formula	space group	system	lab value	functional	result
WCoGe	P-62m	-	-	SevenNet-0 (machine-learned potential)	lowest zone-center optical phonon frequency (negative if imaginary) 40.29 cm⁻¹
Si2CGe	Cm	+1% biaxial strain in the (001) plane	-	DFT-PBEsol	longest Ge bond length in the first coordination shell 2.452 angstrom; ε⊥ (normal to the (001) plane) -0.669 %
MgAl3	Cmmm	+1.5% biaxial strain in the (001) plane	-	DFT-PBEsol	lattice parameter a 5.902 angstrom; length of lattice vector b 8.285 angstrom; cell length c 2.904 angstrom; density 2.461 g/cm^3; mean distance to the closest neighbouring atom 2.904 angstrom; minimum first-shell coordination distance d_min of Mg 2.904 angstrom
Sr2PtSeO6	I4/m	-	-	DFT-PBE	density 6.986 g/cm^3; mean distance to the closest neighbouring atom 2.128 angstrom; lattice parameter a 5.611 angstrom; cell length c 8.232 angstrom; average Se-site bond length (6 nearest neighbors) 2.009 angstrom
HfCu	Pm-3m	-	-	MACE-MPA-0 (machine-learned potential)	K0 121 GPa
Fe2B (diiron boride)	I4/mcm	-	ordered moment = 1.9 μB (tetragonal CuAl2-type, for Fe)	DFT-PBE	density of states N(E) averaged over approximately EF ± 0.2 eV 0.861 states/eV per atom; spin polarisation near the Fermi level -4.12 %; largest local magnetic moment (spin contribution) 1.570 μB
wurtzite ZnSe	P63mc	+1.5% biaxial strain in the (0001) plane, other dimensions held	unstrained ZnSe (F-43m): electron mass = 0.14 m_e (298 K)	DFT (LDA)	average electron effective mass 0.08 m₀
Ni2AuSn	Cmcm	+2.4% uniaxial strain along [100]	-	DFT-PBEsol	longest Sn bond length in the first coordination shell 3.120 angstrom; average transverse strain -1.047 %